Simulation summary

With optB86b-vdW, we obtain for CsRb (#123) a mean density of states in a window of roughly ±0.2 eV centred on E_F of 1.019 states/eV per atom and an average v_F of 4.535 10⁵ m/s.
With rev-vdW-DF2, we obtain for TaSi2C3 (#44) (+3% equibiaxial strain in (001)) an a-axis length of 2.870 angstrom, a b of 3.181 angstrom, a cell parameter along the c axis of 15.83 angstrom, a theoretical density of 6.279 g/cc, an avg. NN distance r_NN of 1.847 angstrom and a minimum first-shell coordination distance d_min of C of 1.679 angstrom.
Calculations on cadmoselite (cadmium selenide) (ε_biax = +1.5% in the (0001) plane, all other strains zero) with PBEsol yield a frequency of the lowest Γ-point optical mode (negative values denote imaginary frequencies) of 35.64 cm-1.
Calculations on Ga3AlAsP2Sb (Aem2) with PET-OMat-S (machine-learned potential) yield a VRH shear modulus G of 39.25 GPa, a VRH Young's modulus of 97.41 GPa, a highest Γ-point phonon frequency of the simulation cell of 399.7 cm-1 and an E − E(Pmm2 ordering) of -13.72 meV atom⁻¹.
Calculations on CsCl-type TiRh with r²SCAN yield a V/N of 15 Å³/atom. In experiments on TiRh (P4/mmm), the volume is 14.60 Å³/atom (diffraction).
Calculations on wurtzite aluminum arsenide (+3.6% equibiaxial strain in (10-10)) with GW (G₀W₀@PBE) yield a calculated direct gap E_g,dir of 1.884 eV. Experimentally, unstrained AlAs (F-43m) has a smallest direct gap of 3.02 eV (300 K).
With MACE-MPA-0 (machine-learned potential), we obtain for Fe3NiP4 (#8) a frequency of the lowest Γ-point optical mode (negative values denote imaginary frequencies) of -104.2 cm-1.
With PBEsol, we obtain for InAl3O6 (#8) (-0.8% equibiaxial strain in (001)) a calculated direct gap E_g,dir of 3.310 eV.